Computed values

## Sn$_{3}$S in Pmm2
r²SCAN results
maximum distance from Sn to its first-shell neighbors: 3.108 Å

## Na2PbSiSe4 in I-42m
GGA-PBEsol results
ΔH$_{f}$: -0.64 eV/atom

## BaYSe2F in P4/mmm
mBEEF results
directionally averaged hole effective mass (harmonic mean): 0.519 m_e

## C$_{4}$H$_{7}$I$_{2}$NS$_{2}$ in Cc
HSE06+D3(BJ) results
computed min. direct gap: 3.362 eV
directionally averaged hole effective mass (harmonic mean): 3.264 m_e

## Na$_{2}$MnS$_{2}$ in Ibam
PBEsol+DMFT results
remark: not the ground state
largest paramagnetic-state d-shell local moment at long times: 4.673 Bohr magnetons
instantaneous d-shell moment (maximum over sites): 4.707 Bohr magnetons

## YMn3Ga9 in C2/m, No. 12, -1.5% uniaxial strain along [001]
HSE results
electronic DOS in a window of about ±0.4 eV centered on the Fermi energy: 0.304 states/eV per atom
spin polarisation in the vicinity of the Fermi level: -21.03 %
largest local magnetic moment (spin contribution): 3.504 Bohr magnetons

## Hf$_{4}$ZrS$_{6}$Se$_{4}$ in P3m1, under 2 GPa
r2SCAN+D3(BJ) results
directionally averaged hole effective mass (harmonic mean): 0.405 m_e

## In$_{5}$GaNAs$_{5}$ in Cm, under 6 GPa
r²SCAN results
electronic DOS in a window of about ±0.4 eV centered on the Fermi energy: 0.083 states/eV per atom

## L12 PdCu$_{3}$, -0.75% axial strain in the [110] direction
OFR2 results
average volume per atom: 12.2 Å^3/atom
experiment: unstrained PdCu3 (Pm-3m): volume 12.56 Å³/atom (diffraction)

## In$_{5}$AlAs$_{2}$P$_{4}$ in P1
r²SCAN results
electron effective mass m*: 0.09 m_e

## BaLuCuFeO$_{5}$ in P4mm, +0.75% axial strain in the [110] direction
GGA-PBEsol results
remark: not the ground state
net magnetization: 0.48 μ_B/atom

## HfZrVS$_{6}$ in R3
vdW-DF results
electronic DOS in a window of about ±0.2 eV centered on the Fermi energy: 0.523 states/eV per atom
spin polarisation in the vicinity of the Fermi level: 97.59 %
largest local magnetic moment (spin contribution): 1.062 Bohr magnetons

## Sc$_{6}$WO$_{12}$ in R$\bar{3}$, +2.4% equibiaxial strain in (0001), other strain components zero
HSE results
computed min. direct gap: 4.723 eV
average in-plane stress (tensile positive): 8.680 GPa

## Na$_{2}$H$_{2}$Te in C2/c
r²SCAN results
ΔH$_{f}$: -0.65 eV/atom

## SrLa2Al2Ge4 in P1, P1 order
r²SCAN results
ΔH$_{f}$: -0.67 eV/atom

## Hf$_{2}$AlO in P6$_{3}$/mmc
WC results
computed bandgap energy: 0.00 eV

## Cs2KWBrCl5 in I4mm
BLYP results
average volume per atom: 33.9 Å^3/atom

## C$_{10}$H$_{8}$Br$_{2}$Fe in P2$_{1}$, under 4 GPa
HSE06+D3(BJ) results
remark: without LO-TO splitting
highest phonon wavenumber at q = 0 (without LO–TO splitting): 3322 cm^-1
experiment: C10H8Br2Fe (P21) at ambient pressure: highest zone-centre phonon 3110 cm⁻¹ (powder, 295 K, FTIR in KBr pellet)

## Nb$_{2}$Sn$_{3}$Se$_{10}$ in C2/m, in the unit cell of Nb$_{2}$Sn$_{3}$S$_{10}$
r²SCAN results
electronic DOS in a window of about ±0.4 eV centered on the Fermi energy: 0.305 states/eV per atom

## Pb$_{6}$STe$_{5}$ in C2/m, under biaxial strain of +1% in the (010) plane
PET-OMat-S (machine-learned potential) results
strain energy per atom: 1.402 meV per atom
average in-plane stress (tensile positive): 0.638 GPa

## BTe in P-3m1
SCAN+rVV10 results
average volume per atom: 21.1 Å^3/atom

## Rh4NiCu5 in P3m1, -1% biaxial strain in the (0001) plane
PBEsol+DMFT results
largest paramagnetic-state d-shell local moment at long times: 0.320 Bohr magnetons
instantaneous d-shell moment (maximum over sites): 1.282 Bohr magnetons
m*/m$_{band}$: 1.448

## InAl$_{3}$N$_{4}$ in R3m
HSE results
computed bandgap energy: 2.45 eV

## LiH in P63/mmc
GGA-PBEsol results
remark: doubtful
average nearest-neighbor distance: 1.882 Å
length of lattice vector a: 3.260 Å
cell parameter along the c axis: 4.071 Å
mean bond length between the Li site and its 4 nearest neighbours: 1.920 Å